AlB2-type LuB2 (P6/mmm)
functional: SCAN
lattice constant a: 3.219 Å
lattice constant c: 3.692 Å
experimental value: a = 3.246, c = 3.704 Å (hexagonal)

Pb1 Rh1 (P6/mmm, hexagonal)
functional: HSEsol
lattice constant a: 5.626 Å
lattice constant c: 4.395 Å
experimental value: a = 5.678, c = 4.428 Å (CoSn type, X-ray diffraction)

monoclinic sodium hexafluoroaluminate
functional: AM05
lattice constant a: 5.463 Å
lattice constant b: 5.663 Å
lattice constant c: 9.572 Å
cell angle β: 124.72 degrees
experimental value: a = 5.392, b = 5.601, c = 7.756 Å (monoclinic alpha phase, powder, 5 K, P21/n setting, neutron diffraction, on the paper's own axes)

α-potassium nitrate (Pnma, orthorhombic)
functional: DFT-LDA
lattice constant a: 5.915 Å
lattice constant b: 5.272 Å
lattice constant c: 8.953 Å
experimental value: a = 6.431 Å (on the paper's own axes)